DFT results

PW91 run on GaAs [P63/mmc] finished: atomic volume = 19.9 Å³ per atom [measured: GaAs (F-43m): volume = 22.59 Å³/atom (diffraction)]
rev-vdW-DF2 run on monoclinic PbMoS2Se2 [Cm, no. 8] finished: theoretical E_g = 0.00 eV
DFT (PBE) run on rhombohedral In3GaSb4 [R3m, no. 160] finished: atomic volume = 35.2 Å³ per atom
DFT (PBE) run on CoPdF4 [Cmmm], on the lattice of CoNiF4 (remark: doubtful) finished: electronic density of states near the Fermi level (within about 0.2 eV) = 1.026 states/eV per atom, spin polarization P close to the Fermi level = -60.82 %
DFT (PBEsol) run on tetragonal HfSn3O6 [P4/mmm, no. 123] finished: formation energy per atom = -1.95 eV/atom
r2SCAN meta-GGA run on zincblende SnGe finished: atomic volume = 28.7 Å³ per atom
rVV10 run on rhombohedral C [R-3m, no. 166], +0.5% uniaxial strain along [11-20] (remark: without LO-TO splitting) finished: highest Γ-point phonon frequency = 1555 cm^-1 [measured: unstrained C (diamond, Fd-3m): highest zone-centre phonon = 1332 cm⁻¹ (single crystal, Raman)]
PET-OMAD-S (machine-learned potential) run on orthorhombic MoAg [Cmmm, no. 65] finished: bulk modulus B = 194 GPa
WC run on orthorhombic MnFe2PdNi8 [Pmmm, no. 47] finished: atomic volume = 11.1 Å³ per atom
DFT (PBE) run on rocksalt LaSb finished: bulk modulus B = 52 GPa [measured: bulk modulus = 71.5 GPa (powder, high-pressure X-ray diffraction)]
SevenNet-l3i5 (machine-learned potential) run on cubic MnCoNiGe [F-43m, no. 216] finished: formation energy per atom = -0.24 eV/atom
DFT (PBE) run on tetragonal WFePtNi [P4mm, no. 99] finished: theoretical E_g = 0.00 eV
DFT (PBE) run on orthorhombic WMoN2 [Pmma, no. 51], +3% uniaxial strain along [010], other dimensions held finished: electronic density of states near the Fermi level (within about 0.2 eV) = 0.436 states/eV per atom, strain energy E_s = 15.89 meV per atom, uniaxial stress (+ tensile, − compressive) = 16.42 GPa
HSE06 hybrid DFT run on hexagonal InP [P-6m2, no. 187] finished: theoretical E_g = 0.00 eV [measured: InP (sphalerite, F-43m): band gap = 1.35 eV (at Γ)]
PBE+D3(BJ) run on cubic SiO2 [Fd-3m, no. 227], +2.4% uniaxial strain along [001] (remark: doubtful) finished: hole effective mass (harmonic mean over directions) = 1.326 m₀
DFT (PBE) run on monoclinic SiSI2 [C2/m, no. 12], on the lattice of SiSeI2 finished: electronic density of states near the Fermi level (within about 0.2 eV) = 0.451 states/eV per atom
DFT-LDA run on trigonal TaSn2S6 [P-3m1, no. 164] finished: electronic density of states near the Fermi level (within about 0.2 eV) = 0.234 states/eV per atom
r2SCAN meta-GGA run on orthorhombic Ni3Ag3Sn2 [Pmm2, no. 25] finished: electronic density of states near the Fermi level (within about 0.2 eV) = 0.560 states/eV per atom
r2SCAN meta-GGA run on orthorhombic CsLiCrO3 [Cmcm, no. 63] finished: largest local spin magnetic moment μ_spin = 1.990 μ_B
HSE06 hybrid DFT run on monoclinic Pb2Zn2STe3 [Pm, no. 6] finished: theoretical minimum vertical band gap = 0.766 eV
DFT (PBE) run on orthorhombic TiSnS4 [Imma, no. 74] finished: formation energy per atom = -0.76 eV/atom
GFN1-xTB (tight binding) run on monoclinic Mo4S5Se3 [Cm, no. 8], -2.4% biaxial strain in the (100) plane (remark: doubtful: it relaxed to a cell whose proportions differ from the given one's by over 8%) finished: atomic volume = 17.9 Å³ per atom
DFT (PBEsol) run on Ru [Fm-3m] finished: elastic stiffness constant C44 = 271.4 GPa, VRH Poisson's ratio = 0.252, longitudinal acoustic velocity (polycrystalline average) = 7.010 km/s, transverse elastic wave velocity in the polycrystal = 4.037 km/s, Θ_D (elastic) = 562.2 K [measured: Ru (P63/mmc): transverse speed of sound = 3.93 km/s (single crystal, 295 K), Debye temperature = 600 K (0 K); Ru (hcp, P63/mmc): Poisson's ratio = 0.25 (298 K, annealed), longitudinal speed of sound = 6530 m/s (293 K)]
PBE+D4 run on HgF2 [P42/mnm] finished: atomic volume = 17.3 Å³ per atom [measured: HgF2 (Fm-3m): volume = 14.17 Å³/atom (diffraction)]
GFN1-xTB (tight binding) run on orthorhombic WNb6 [Fmmm, no. 69], -1.2% uniaxial strain along [100] finished: strain energy E_s = 0.762 meV per atom, uniaxial stress (+ tensile, − compressive) = -1.372 GPa
DFT-LDA run on ZrN [P63/mmc], +3% biaxial strain in the (0001) plane (remark: doubtful) finished: ⟨v_F⟩ = 4.678 10⁵ m/s
DFT (PBE) run on Nb2AlC MAX phase, -3% biaxial strain in the (11-20) plane finished: out-of-plane strain ε_⊥ for the (11-20) orientation = 2.354 %
CHGNet 0.3.0 (machine-learned potential) run on monoclinic Ga3AlO6 [Cm, no. 8], +1.5% uniaxial strain along [001] finished: atomic volume = 10.7 Å³ per atom
DFT (PBE) run on orthorhombic CoNiSi2 [Pmc21, no. 26], +3% biaxial strain in the (010) plane, other dimensions held (remark: doubtful) finished: strain energy E_s = 25.94 meV per atom
HSE06@PBE run on Li2O [Fm-3m] finished: theoretical minimum vertical band gap = 7.206 eV
SevenNet-l3i5+D3(BJ) (machine-learned potential) run on rhombohedral Li2NiMn3O8 [R-3m, no. 166], +0.5% biaxial strain in the (0001) plane (remark: not the ground state) finished: strain energy E_s = 0.373 meV per atom, ⟨σ_∥⟩ (tension positive) = 1.173 GPa
SevenNet-0 (machine-learned potential) run on tetragonal InYAl2N4 [P-42m, no. 111] finished: atomic volume = 13.8 Å³ per atom